orthorhombic Ag2HgSiSe4 in Pmn21 / MACE-MPA-0 (machine-learned potential) / K_0: 42 GPa
rhombohedral Rb2K2CdSb2 in R-3m / PET-OMat-S (machine-learned potential) / elastic stiffness c44: 4.36 GPa / ν_H: 0.255 / longitudinal wave velocity of the polycrystalline aggregate: 2.545 km s⁻¹ / v_t (polycrystal): 1.460 km s⁻¹ / θ_D from elastic constants: 132.4 K
wurtzite CdS, uniaxial strain ∥ [0001]: -2% / r2SCAN / lowest Γ-point phonon frequency excluding acoustic modes (imaginary reported as negative): 41.92 cm^-1 / lattice thermal conductivity at 300 K, averaged over x, y and z: 14.08 W/mK / in-plane (⊥ c) lattice thermal conductivity at 300 K: 14.10 W/mK / phonon thermal conductivity along the c-axis at 300 K: 14.05 W/mK / average lattice thermal conductivity of the isotopically pure crystal at 300 K: 14.81 W/mK [experimental value: unstrained CdS (P63mc): thermal conductivity 0.2 W/(cm K) (300 K); unstrained CdS (greenockite, P63mc): thermal conductivity 14 W/(m K) (in the basal plane), thermal conductivity 16 W/(m K) (along c)]
tetragonal MgIr2In in P4/mmm / PET-OMat-S (machine-learned potential) / mean atomic volume: 16.2 Å3/atom
MgHgS2 in C2/m / HSE06@PBE / calculated E_g^dir: 3.134 eV
Ba2SH2 in P-3m1 / r2SCAN / m_e*: 0.70 m_e
tetragonal Ti2Ir2BiSb in P-4m2 / PBEsol+DMFT / largest long-lived d-shell local moment in the paramagnetic state: 0.035 μB / highest instantaneous on-site magnetic moment of the d electrons: 1.578 μB
orthorhombic Ag10PtAu in Fmmm / EAM (force field) / mean atomic volume: 16.6 Å3/atom
orthorhombic LaWN3 in Cmcm / r2SCAN (remark: doubtful) / directionally averaged hole effective mass (harmonic mean): 1.226 m_e
tetragonal CaAuZn2Si in I4mm / r2SCAN / lowest Γ-point phonon frequency excluding acoustic modes (imaginary reported as negative): 86.13 cm^-1
cubic V6WGe in Pm-3 / PET-OMat-S (machine-learned potential) / isotropic shear modulus μ (Hill approximation): 65.08 GPa / Hill-averaged Young's modulus: 175.2 GPa / elastic stiffness c11: 290.0 GPa / elastic stiffness c12: 139.4 GPa / elastic stiffness c44: 59.02 GPa / ν_H: 0.346
MgYPdAu in F-43m / HSE06 / E_f: -0.86 eV atom⁻¹
cubic Ag2Sb in Fm-3m / MACE-MPA-0 (machine-learned potential) / E_f: 0.09 eV atom⁻¹
tetragonal MgTi2Pt3 in P4/mmm / r2SCAN+D3(BJ) / E_f: -0.97 eV atom⁻¹
triclinic Mg6Se2TeS3 in P1 / GAM / m_e*: 0.24 m_e
La2Pd2O5 in P42/m, +1.5% shear strain between [001] and [110] / HSE06 / calculated E_g^dir: 2.965 eV
monoclinic AgSn2 in C2/m / PBEsol / a-axis length: 5.636 Å / lattice parameter b: 9.785 Å / c-axis length: 5.729 Å / mass density: 8.327 g cm⁻³ / avg. NN distance r_NN: 2.930 Å / ∠(a, c) of the conventional cell: 119.3 deg
trigonal AlWCN in P3m1 / OFR2 / E_f: -0.33 eV atom⁻¹
tetragonal AlB2N2P in I-4m2, uniaxial strain ∥ [001]: +1.5% / r2SCAN / total energy per atom referenced to zero strain: 2.190 meV/atom / tension-positive uniaxial stress: 5.270 GPa
L12 Au3Li, same cell size and shape as Au3Cu / LDA / density of states N(E) averaged over approximately E_F ± 0.2 eV: 0.322 states/eV per atom / mean Fermi speed: 7.332 10⁵ m/s
orthorhombic NbNi5 in Cmmm / HSE06 / E_f: -0.07 eV atom⁻¹
rhombohedral BiFeB2O6 in R-3 / r2SCAN+rVV10 (remark: not the ground state) / net spin moment: 0.50 μB per atom
monoclinic GaNbO4 in C2/m / HISS / calculated E_gap: 5.88 eV
ZnMoO4 in P2/c, +3% uniaxial strain along [001] / r2SCAN+D3(BJ)-ATM / calculated E_g^dir: 2.519 eV [experimental value: unstrained ZnMoO4 (wolframite, P2/c): band gap 3.22 eV]
orthorhombic KInO2 in Pna21 / MACE-MPA-0+D3(BJ) (machine-learned potential) (remark: without LO-TO splitting) / highest Γ-point phonon frequency: 615 cm^-1
1T-SnSe2 in P-3m1, +1.5% uniaxial strain along [1-100] / GW (G₀W₀@HSE06) / calculated E_gap: 1.40 eV [experimental value: unstrained SnSe2 (P-3m1): band gap 1.02 eV]
monoclinic Cu2Ga2Se3S in C2, under 3 GPa pressure / HSE06 / lowest Γ-point phonon frequency excluding acoustic modes (imaginary reported as negative): 62.76 cm^-1
tetragonal CsN2 in I4/mmm / HSE06 / calculated E_gap: 0.00 eV
monoclinic HgZn3SSe3 in Cm / HSE06 (remark: without LO-TO splitting) / highest Γ-point phonon frequency: 291 cm^-1
tetragonal Sr3CaMg2 in P4/mmm, same cell size and shape as Ba3CaMg2 / SCAN / density of states N(E) averaged over approximately E_F ± 0.2 eV: 1.011 states/eV per atom
hexagonal La3CuGeSe7 in P63 / vdW-DF3-opt1 / mean atomic volume: 25.1 Å3/atom [experimental value: volume 25.46 Å³/atom (diffraction)]
tetragonal Ta4Nb3 in I4/mmm / HSE06 (remark: without LO-TO splitting) / highest Γ-point phonon frequency: 193 cm^-1